Computed values

Rh$_7$Ni (Fm-3m, cubic) by DFT (PBEsol) -> lattice parameter a 7.506 Å
V$_5$Sb$_4$ (I4/m, tetragonal) by HSE12s -> density of states within about 0.4 eV of the Fermi energy 0.458 states/eV per atom
Ti$_2$V$_3$Fe (R-3m, rhombohedral) by HSE06 hybrid DFT -> K$_0$ 196 GPa
Sc$_2$ZrN$_2$ (R-3m, rhombohedral) by PET-OMat-S (machine-learned potential) -> volume 14.6 A^3/atom
Ti$_2$NiAs (P2$_1$/m, monoclinic) by r2SCAN meta-GGA -> formation energy from the elements -0.76 eV atom⁻¹
In3Al3P5Sb (P3m1), Pb substituting for Al (site 2 of 3), 1 in 12 by HSE06 hybrid DFT -> density of states within about 0.4 eV of the Fermi energy 0.069 states/eV per atom
YBiO$_4$(010) slab (C2/c, monoclinic), film 16.6 angstroms in thickness by DFT (PBEsol) -> E$_{vac}$ − E$_{CBM}$ 6.27 eV
Ba$_2$Mg$_4$Sn$_3$Ge (C222, orthorhombic), Au$_\text{Mg}$ (site 3 of 3), 1 out of 12 by r2SCAN meta-GGA -> substitution energy E$_{sub}$ -0.04 eV
epsilon-HFeO2 (Pmn21), (100) surface, 8.3 Å film by HSE06 hybrid DFT -> max. atomic spin moment m$_s$ 4.258 μB
Mg$_2$BeCd$_3$Te$_6$ (P3m1, trigonal) by PET-OMat-S (machine-learned potential) -> C$_{44}$ 12.17 GPa, ν$_H$ 0.338
Ga$_3$AlPSb$_3$(11-20) slab (P3m1, trigonal), film 6.3 angstroms in thickness by HSE06 hybrid DFT -> calculated E$_g$ (direct) 1.016 eV
NpS$_2$(001) slab (P4/nmm, tetragonal), film 7.5 angstroms in thickness by HSE06 hybrid DFT -> E$_{vac}$ − E$_F$ 5.18 eV
MoSSe (Pmmn), sheet, 1 layer by r2SCAN+D3(BJ)-ATM -> E$_{vac}$ − E$_{CBM}$ 4.17 eV
V$_2$GaC MAX phase, As$_\text{Ga}$, 1 out of 8 by r2SCAN meta-GGA -> density of states within about 0.4 eV of the Fermi energy 0.583 states/eV per atom
BaSrAu$_4$(11-20) slab (P6/mmm, hexagonal), film 4.8 angstroms in thickness by PBEsol+D3(BJ) (remark: doubtful: it includes the strain energy of another functional's geometry) -> specific surface energy 1.27 J m-2
AgCu$_2$Al(110) slab (P4mm, tetragonal), film 8.7 angstroms in thickness by HSE06 hybrid DFT -> calculated VBM–CBM gap 0.00 eV
La$_2$CoPd$_3$Ge$_4$ (P4mm, tetragonal), Sr$_\text{La}$ (18-fold site), 1 out of 8 by r2SCAN meta-GGA -> density of states within about 0.4 eV of the Fermi energy 0.625 states/eV per atom
AsS (C2/m, monoclinic) by rVV10 -> volume 24.3 A^3/atom; vs experiment: AsS (P21/c): volume = 25.06 Å³/atom (293 K, diffraction)
TiNbVIr(110) slab (F-43m, cubic), film 13.1 angstroms in thickness by HSE12s (remark: doubtful: it includes the strain energy of another functional's geometry) -> specific surface energy 2.61 J m-2
AgZnInSe$_3$ (Cm, monoclinic), Pb$_\text{In}$, 1 out of 6 by optB86b-vdW -> calculated widest DOS gap near the Fermi level E$_F$ 0.254 eV, calculated energy gap between occupied and unoccupied states 0.000 eV
Bi$_2$S$_2$Te (Fmmm, orthorhombic) by PBEsol+D3(BJ) -> calculated VBM–CBM gap 0.00 eV
ZnSbI (Cmcm) by r2SCAN+D3(BJ) -> harmonic average of the effective mass of holes over crystal directions 0.263 m_0
Hf4SSeTe6 (No. 6), In on the Hf site (site 2 of 4), 25% In by r2SCAN+D3(BJ) (remark: doubtful) -> c lattice constant 13.97 Å
Cd$_5$SSe$_2$Te$_2$(010) slab (Cm, monoclinic), film 4.4 angstroms in thickness by r2SCAN meta-GGA -> specific surface energy 0.27 J m-2
BeZnTe2 (Cm), (010) surface, 4.1 Å film by DFT (PBEsol) -> specific surface energy 0.33 J m-2
ScMoO4F (C2/m) by r2SCAN+D3(BJ) (remark: doubtful: it relaxed to a cell whose proportions differ from the given one's by over 8%) -> formation energy from the elements -2.95 eV atom⁻¹
ZrNi$_2$Al$_5$(100) slab (I4/mmm, tetragonal), film 4.0 angstroms in thickness by HSE06 hybrid DFT -> calculated VBM–CBM gap 0.00 eV
CsAlSe$_2$(001) slab (C2/c, monoclinic), film 11.1 angstroms in thickness by DFT-LDA (remark: doubtful: it includes the strain energy of another functional's geometry) -> specific surface energy 0.50 J m-2
VAu3 (P4/nmm), (100) surface, 6.2 Å film by r2SCAN+SOC (remark: doubtful: it includes the strain energy of another functional's geometry) -> specific surface energy 1.27 J m-2
TaWMoP$_3$ (R3, rhombohedral), Zr$_\text{Ta}$, 1 out of 4 by GAM -> density of states within about 0.4 eV of the Fermi energy 0.424 states/eV per atom
Ti$_4$WRu$_3$(110) slab (P4/mmm, tetragonal), film 6.5 angstroms in thickness by HSE06 hybrid DFT (remark: doubtful: it includes the strain energy of another functional's geometry) -> specific surface energy 3.06 J m-2
Ru$_7$CoAl$_8$ (Cmmm, orthorhombic) by DFT (PBEsol) -> lattice parameter a 5.914 Å, lattice constant b 8.384 Å, c lattice constant 8.376 Å